Simulation summary

HISS gives krypton (Kr) (Fm-3m) a calculated smallest valence-to-conduction band gap at the same k-point of 9.276 eV. Experiment gives Kr (solid, Fm-3m) a band gap of 11.6 eV (single crystal). HSE06+D3 predicts that carbon dioxide (CO2) (Pbcn) has a calculated smallest valence-to-conduction band gap at the same k-point of 8.337 eV. HSE06 predicts that TiZr2HfO8 (C222) (biaxial ε_∥ = +3%, (010) plane) has a calculated smallest valence-to-conduction band gap at the same k-point of 4.202 eV. TASK gives Cs6O2ClBr (Cmmm) a calculated smallest valence-to-conduction band gap at the same k-point of 3.069 eV. CAM-B3LYP predicts that CB4Cl6O (R3m) (sheared by +3% between the [11-20] and [0001] axes) has a calculated smallest valence-to-conduction band gap at the same k-point of 8.606 eV. HSE06 gives In2Al4As3P3 (P3m1) (-1.5% biaxial strain in the (0001) plane) a calculated smallest valence-to-conduction band gap at the same k-point of 1.847 eV, a harmonic mean of the directional hole effective masses of 0.296 m_0, an energy difference ΔE with respect to the unstrained lattice of 5.669 meV/atom and a mean in-plane stress σ_∥ (positive = tensile) of -2.567 GPa. DD-RSH-CAM predicts that CH3F (P21/c) (at 4 GPa) (remark: doubtful: the cells may differ in a second way, such as a distortion that only some of them made, so their differences needn't come from the stated change) has a calculated smallest valence-to-conduction band gap at the same k-point of 12.89 eV. TPSSh gives Mg5HgSTe5 (Pmm2) a calculated smallest valence-to-conduction band gap at the same k-point of 2.077 eV. r2SCAN+D3(BJ) gives tetragonal scheelite lutetium niobate a calculated smallest valence-to-conduction band gap at the same k-point of 4.305 eV. BEEF-vdW gives Mg5Hg3S7Se (P3m1) a calculated smallest valence-to-conduction band gap at the same k-point of 0.855 eV. HSE06 predicts that PbMg3SrN4 (Cm) (ε_[001] = +3%, uniaxial) has a calculated smallest valence-to-conduction band gap at the same k-point of 1.367 eV. PBEsol+D3(BJ) gives B3N2P (Fmm2) a calculated smallest valence-to-conduction band gap at the same k-point of 0.459 eV. TASK predicts that KMg4Sb3 (R-3m) has a calculated smallest valence-to-conduction band gap at the same k-point of 2.121 eV. HSE06+D3 gives gallium(II) sulfide (GaS) (R-3m) (under an applied pressure of 1 GPa) a calculated smallest valence-to-conduction band gap at the same k-point of 2.668 eV and a harmonic mean of the directional hole effective masses of 0.440 m_0. As measured, GaS (3-layer polytype, R-3m) has a band gap of 2.55 eV (film, room-temperature photoluminescence). r2SCAN50 predicts that AgZnTaO4 (I-4) has a calculated smallest valence-to-conduction band gap at the same k-point of 7.600 eV. r2SCAN gives SnSr2F8 (C2/m) a calculated smallest valence-to-conduction band gap at the same k-point of 5.344 eV.